Computed values

In experiments on unstrained MgTe (wurtzite, P63mc), the density is 3.85 g/cm³. PBEsol gives NiAs-type MgTe in P63/mmc (biaxially strained by +2% in the (10-10) plane) a length of lattice vector c of 6.943 Å, a ρ of 4.781 g/cm^3, a mean nearest-neighbour distance of 2.949 Å, a shortest Te–neighbor distance in the first coordination shell of 2.949 Å, a distance from Te to its farthest first-shell neighbor of 2.992 Å and a strain perpendicular to the (10-10) plane of -1.574 %.
MACE-MPA-0 (machine-learned potential) gives tetragonal HfTa2Nb2N5 in I4mm a minimum optical phonon frequency ω_min at the Γ point (imaginary modes negative) of 60.98 cm⁻¹.
LDA predicts that rhombohedral LaBi2FeO6 in R3 (at 15 GPa) has a magnetic moment per atom of 0.50 μ_B/atom.
mBJ gives tetragonal YOCl in P4/nmm (+3% biaxial strain in the (001) plane) a calculated minimum direct energy gap of 5.938 eV.
PBEsol gives a two-dimensional (2D) nanosheet of GeBiSbTe4 (remark: without LO-TO splitting) a highest Γ-point phonon frequency of 173 cm⁻¹.
When unstrained SiO2 (quartz, P3121) is measured, the static permittivity is 4.3 (single crystal, low frequency). PBEsol gives low quartz (SiO2) (-1% strain applied along the [0001] axis) a total (electronic + ionic) dielectric constant of 4.7.
SevenNet-l3i5 (machine-learned potential) predicts that NbTaC2 in P4/mmm has a formation energy of -0.58 eV/atom.
PBEsol gives tetragonal Sr2HfNbO6 in P4/m a DOS near EF (about ±0.2 eV) of 0.265 states/eV per atom.
MACE-MPA-0 (machine-learned potential) predicts that rhombohedral CoCu in R-3m (+1.5% strain applied along the [11-20] axis) has a cell volume per atom of 11.5 Å³/atom.
PBEsol predicts that monoclinic PdCo3Ge2Si2 in Pm has a cell volume per atom of 12.8 Å³/atom.
Experimentally, Sc2H3P3O9 (P63/m) has a volume of 13.52 Å³/atom (293 K, diffraction). PBE gives Sc2H3P3O9 in P63/m a cell volume per atom of 14.5 Å³/atom.
GW (G₀W₀@PBE) gives trigonal ordered In0.5Ga0.5P0.5As0.5 in P3m1 (-2% strain applied along the [0001] axis) a calculated band gap of 0.59 eV.
rev-vdW-DF2 gives orthorhombic Al2B4N5As in Amm2 (remark: doubtful) a DOS near EF (about ±0.4 eV) of 0.158 states/eV per atom.
In experiments on Fe2SiO4 (Fd-3m), the formation enthalpy is -351.9 kcal/mol (spinel). PBEsol predicts that ahrensite (Fe2SiO4) has a formation energy of -1.70 eV/atom.
PBEsol gives orthorhombic MgCu2SiSe4 in Pmn21 (-1.5% strain applied along the [100] axis) a harmonic mean of the directional hole effective masses of 0.373 mₑ, an energy relative to the unstrained structure of 1.045 meV/atom and a uniaxial stress (+ tensile, − compressive) of -0.992 GPa.
MACE-MPA-0+D3(BJ) (machine-learned potential) predicts that orthorhombic ordered Hf0.25Ti0.75O2 in C222 (biaxially strained by +4.5% in the (010) plane) has an energy relative to the unstrained structure of 40.61 meV/atom and an average in-plane stress (tensile positive) of 11.57 GPa.